DFT results

Formula  Symmetry  System  Functional  Result  experimental value
rhombohedral germanium monotelluride  -  +1.2% uniaxial strain along [0001]  PBE  atomic volume 29.2 Å3/atom  unstrained GeTe (Fm-3m): volume = 26.81 Å³/atom (diffraction)
HfO$_4$V  P$\bar{4}$2$_1$m  no spin  PBEsol  energy relative to the solution obtained from ferromagnetic initial spins 150.9 meV per V atom  -
Fe$_2$MnNi$_9$  Cmmm  -  PBEsol  ΔH$_f$ -0.09 eV atom⁻¹  -
As$_3$Ga$_2$In  Imm2  at 1.5 GPa  r2SCAN  atomic volume 24.0 Å3/atom  -